HfWCN (P3m1) / SevenNet-l3i5 (machine-learned potential) / mean atomic volume: 11.1 Å³/atom
TiNb3Co4 (P4/mmm), (001) plane strained biaxially by +2%, remaining dimensions unchanged / DFT (PBE) / average nearest-neighbour interatomic distance: 2.656 angstrom / minimum first-shell distance around Nb: 2.682 angstrom / longest Nb bond length in the first coordination shell: 3.121 angstrom
GaBN2 (Aem2) / rev-vdW-DF2 (remark: doubtful) / harmonic average of the effective mass of holes over crystal directions: 1.275 m_e
CaZn5O6 (R3) / DFT (PBEsol) / harmonic average of the effective mass of holes over crystal directions: 0.611 m_e / VRH shear modulus G: 33.98 GPa / E_VRH: 93.42 GPa / C11: 180.5 GPa / C12: 116.3 GPa
LiPt7 (Fm-3m) / DFT (PBEsol) / heat of formation: -0.24 eV/atom
MgSn5O6 (P4mm), -1.5% biaxial strain in the (001) plane / rev-vdW-DF2 / unit-cell edge length a: 3.807 angstrom / c: 14.62 angstrom / density: 5.594 g/cc / average nearest-neighbour interatomic distance: 2.162 angstrom / minimum first-shell distance around O: 1.965 angstrom / longest O bond length in the first coordination shell: 2.256 angstrom
2H-aluminum monophosphide, -1% strain applied along the [1-100] axis / DFT (PBEsol) / energy relative to the unstrained structure: 0.783 meV per atom / uniaxial stress (+ tensile, − compressive): -1.220 GPa
SrCaSbI (Pmmm) / DFT (PBEsol) / minimum optical phonon frequency ω_min at the Γ point (imaginary modes negative): 40.99 cm-1
Nb2O5 (Pmmn) / DFT (PBE) / mean atomic volume: 14.3 Å³/atom [expt.: Nb2O5 (C2/c): volume = 11.91 Å³/atom (diffraction)]
AlSn (P-6m2), -1.5% strain applied along the [0001] axis / DFT (PBE) (remark: doubtful) / energy relative to the unstrained structure: 2.530 meV per atom
ZnSn2GeO4 (Cm), under biaxial strain of +1.2% in the (100) plane / DFT (PBE) / energy relative to the unstrained structure: 1.502 meV per atom / direction-averaged in-plane stress σip (positive for tension): 1.350 GPa
LuRh2As2 (P4/nmm) / MACE-MPA-0 (machine-learned potential) (remark: doubtful: it relaxed to a cell whose proportions differ from the given one's by over 8%; without LO-TO splitting) / highest phonon wavenumber at q = 0 (without LO–TO splitting): 264 cm-1